| Compound | Symmetry | Theory | Result | experiment |
|---|---|---|---|---|
| KVHCl2 | Cmcm | r2SCAN+rVV10 | net magnetization 0.0 μB per atom | - |
| ThZrCl8 | I-4 | HSE06 hybrid DFT | computed direct gap E_g^dir 4.10 eV | - |
| LiCuFeF6 | P42nm | DFT (PBE) | computed E_g 0.0 eV | - |
| LaMnSiF | P4/nmm | r2SCAN+rVV10 | atomic volume 18 Å3/atom | - |
| K5CuO2S | P4/mmm | r2SCAN+rVV10 | bulk modulus 30 GPa | - |
| NaLuMo₂O₈ | I-4 | r2SCAN meta-GGA | atomic volume 12 Å3/atom | - |
| Ni₂GeSi | P2₁/m | r2SCAN meta-GGA | crystallographic density D_x 7.19 g/cm³; formation energy ΔE_cp relative to the most competing phases 33 meV/atom; atomization energy per atom 4.83 eV per atom; density of states at the Fermi level 0.27 per eV per atom | - |
| Ti₃PtN | Pm-3m | r2SCAN meta-GGA | crystallographic density D_x 8.62 g/cm³; formation energy ΔE_cp relative to the most competing phases -28 meV/atom; atomization energy per atom 6.24 eV per atom; density of states at the Fermi level 0.45 per eV per atom | - |
| BaYCuTe₃ | Cmcm | r2SCAN+rVV10 | atomic volume 31 Å3/atom | volume = 30.44 Å³/atom (diffraction) |
| LaTiN₂F | Cc | r2SCANh | computed E_g 2.5 eV | - |
| Cs₃SnF₅ | Cmc2₁ | r2SCAN+rVV10 | E_f -2.8 eV per atom | - |
| V2WO6 | P42/mnm | r2SCAN+U | atomic volume 11 Å3/atom | volume = 10.54 Å³/atom (diffraction) |
| Mn₂Au₅ | C2/m | DFT (PBE) | maximum magnetic moment on an individual atom 4.02 Bohr magnetons; spontaneous magnetization 0.00 T; abs(P(E_F)) 0.0 %; energetic preference for ferromagnetism over the lowest-lying alternative ordering -33 meV per magnetic atom | - |
| BaCuB₂O₅ | C2 | r2SCAN meta-GGA | crystallographic density D_x 4.24 g/cm³; formation energy ΔE_cp relative to the most competing phases 14 meV/atom; atomization energy per atom 6.02 eV per atom | - |
| hexagonal ytterbium oxide | - | r2SCAN meta-GGA | computed direct gap E_g^dir 0.74 eV | Yb2O3 (Ia-3): band gap = 4.8 eV |
| Hf₂TcRu | Fm-3m | r2SCAN meta-GGA | crystallographic density D_x 13.67 g/cm³; formation energy ΔE_cp relative to the most competing phases -5 meV/atom; atomization energy per atom 7.07 eV per atom; density of states at the Fermi level 0.52 per eV per atom | - |